Computed values

Crystal & Symmetry & Case & lab value & Functional & Remark & Result \\
\hline
Pb$_4$SSe$_2$Te & R3m & (11$\bar{2}$0)-oriented surface, slab thickness = 6.5 Å & - & HSE03 & - & ionisation energy 4.83 eV \\
cesium sodium mercury telluride (CsNaHgTe$_2$) & I$\bar{4}$m2 & V$_{\mathrm{Hg}}^{×}$ defect, 45-site supercell, all Δμ = 0 relative to the elemental phases & - & DFT (LDA) & doubtful: it includes the strain energy of another functional's geometry & E$_f$ 1.90 eV \\
Ag$_2$AsSe$_3$ & Imm2 & (010)-oriented surface, slab thickness = 18.0 Å & - & hybrid DFT (HSE06) & doubtful: it includes the strain energy of another functional's geometry & surface energy per unit area 0.18 J m⁻² \\
Y-Zn-Sn compound Y$_2$ZnSn & P$\bar{1}$ & As$_{\mathrm{Sn}}$ defect, 1 out of 8 & - & DFT (r2SCAN) & - & a 4.193 angstrom; lattice parameter b 5.968 angstrom; unit-cell parameter c 8.578 angstrom; average nearest-neighbor distance at the 2-coordinate dopant site 2.706 angstrom; ΔV/V (per-atom volumes) -1.471 % \\
Ta-W-Mo compound Ta$_5$W$_6$Mo & Immm & (001)-oriented surface, slab thickness = 13.5 Å & - & DFT (LDA) & doubtful: it includes the strain energy of another functional's geometry & surface energy per unit area 3.55 J m⁻² \\
Fe5PtPdNi3 & Amm2 & (010) surface, 3.6 Å film & - & BLYP & doubtful: it includes the strain energy of another functional's geometry & surface energy per unit area 1.63 J m⁻² \\
TiCuAl & P-6m2 & - & - & DFT (PBEsol) & - & density of states within about 0.4 eV of the Fermi energy 0.775 states/eV per atom \\
titanium palladium nitride (Ti$_2$PdN) & P6$_3$/mmc & (11$\bar{2}$0)-oriented surface, slab thickness = 5.9 Å & - & r2SCAN+D3(BJ)-ATM & - & electron work function 3.43 eV \\
Ti4Au4Al3In & Imm2 & - & - & DFT (r2SCAN) & - & enthalpy of formation -0.48 eV/atom \\
PtSbAs & P2$_1$3 & Pt$_{\mathrm{As}}^{×}$ defect, 48-site supercell, all Δμ = 0 relative to the elemental phases & - & OFR2 & doubtful: it includes the strain energy of another functional's geometry & E$_f$ 1.74 eV \\
Pb$_4$GeSe$_5$ & I4 & (100)-oriented surface, slab thickness = 9.5 Å & bulk Pb4GeSe5 (alloy, Fm-3m): band gap 0.35 eV (300 K) & DFT (r2SCAN) & - & theoretical minimum vertical band gap 1.409 eV \\
cesium sodium titanium chloride (Cs$_2$NaTiCl$_6$) & Fm$\bar{3}$m & - & - & DFT (LDA) & - & theoretical E$_{gap}$ 0.00 eV \\
Co-Pd compound CoPd$_2$ & I4/mmm & (001)-oriented surface, slab thickness = 16.6 Å & - & MEAM (force field) & - & surface energy per unit area 1.87 J m⁻² \\
Nb-Co-Ni compound NbCo$_2$Ni & R$\bar{3}$m & - & - & PBEsol+SOC & - & density of states within about 0.4 eV of the Fermi energy 0.833 states/eV per atom; maximum site-projected spin moment 0.244 Bohr magnetons; maximum absolute site-resolved orbital moment m$_{orb}$ 0.009 Bohr magnetons \\
TaW3S5Se3 & Pm & Mo substituting for W (next to 2 S and 4 Se), 1 in 6 & - & optB88-vdW & - & density of states within about 0.4 eV of the Fermi energy 0.247 states/eV per atom \\
strontium tin sulfide (SrSnS$_2$) & Pmn2$_1$ & - & - & DFT (PBEsol) & - & enthalpy of formation -1.32 eV/atom \\
palladium zirconium molybdenum selenide (PdZrMoSe$_6$) & Cm & ultrathin sheet, 1 ML & - & DFT (r2SCAN) & doubtful: it includes the strain energy of another functional's geometry & enthalpy of formation -0.73 eV/atom \\
Ba2N & R-3m & (10-11) surface, 10.1 Å film & - & SOGGA & - & electron work function 2.02 eV \\
beryllium zinc tin arsenide (BeZnSn$_2$As$_4$) & I$\bar{4}$ & Pb$_{\mathrm{Sn}}$ defect (site 1 of 2), 1 out of 10 & - & hybrid DFT (HSE06) & - & theoretical largest gap near E$_F$ 0.996 eV; theoretical occupied-unoccupied gap 0.996 eV \\
CuGeAsS & R3m & P substituting for As, 12.5% P & - & hybrid DFT (HSE06) & - & density of states within about 0.4 eV of the Fermi energy 0.023 states/eV per atom \\
CoO$_8$Cl$_2$ & R$\bar{3}$ & ultrathin sheet, 2L & - & rVV10 & - & cleavage energy 0.23 J m⁻² \\
Rb2Zn3O4 & C2/c & neutral Zn vacancy (site 1 of 2), 36-atom cell, from the pure elements & - & SevenNet-l3i5 (machine-learned potential) & - & E$_f$ 3.46 eV \\
W-Pt-Ni compound WPtNi & I4mm & (110)-oriented surface, slab thickness = 9.6 Å & - & vdW-DF-C09 & - & electron work function 4.68 eV \\
theta-Al2Cu & I4/mcm & Cd substituting for Cu, 6.25% Cd & - & DFT (PBEsol) & - & density of states within about 0.4 eV of the Fermi energy 0.344 states/eV per atom \\
Sr-Rh-Ga compound SrRhGa$_3$ & I4mm & - & - & r2SCAN+D3(BJ)-ATM & - & density of states within about 0.4 eV of the Fermi energy 0.461 states/eV per atom \\
B$_4$As$_3$P & P6$_3$mc & - & - & PBEsol+D3 & doubtful: it includes the strain energy of another functional's geometry & ΔE$_{mix}$ vs. P63mc BP and P63mc BAs 4.519 meV/atom \\
radium calcium arsenide (RaCa$_2$As$_2$) & P$\bar{3}$m1 & (10$\bar{1}$1)-oriented surface, slab thickness = 11.2 Å & - & hybrid DFT (HSE06) & - & electron affinity (EA) 1.67 eV \\
GaAl3As3Sb & P3m1 & - & - & MS-PBEl & doubtful: it includes the strain energy of another functional's geometry & enthalpy of formation -0.37 eV/atom \\
TiCoP & Pnma & (010) surface, 5.3 Å film & - & DFT (r2SCAN) & - & surface energy per unit area 2.78 J m⁻² \\
hafnium tin selenide (Hf$_2$SnSe$_6$) & - & Se$_{\mathrm{Sn}}^{×}$ defect in a sheet, supercell size: 36 atoms & - & HSEsol & - & ionisation energy 6.56 eV \\
Rh-Cu-Al compound RhCu$_2$Al$_4$ & Cmmm & Cu$_{\mathrm{Rh}}^{×}$ defect, 42-site supercell, all Δμ = 0 relative to the elemental phases & - & hybrid DFT (HSE06) & doubtful: it includes the strain energy of another functional's geometry & E$_f$ 2.51 eV \\
nickel antimonide (Ni$_8$Sb) & I4/mmm & (001)-oriented surface, slab thickness = 5.4 Å & - & hybrid DFT (HSE06) & doubtful: the cells may be in different spin or electronic states, so their differences needn't come from the stated change & density of states within about 0.2 eV of the Fermi energy 0.308 states/eV per atom; spin polarization P close to the Fermi level 18.99 %; maximum site-projected spin moment 0.970 Bohr magnetons \\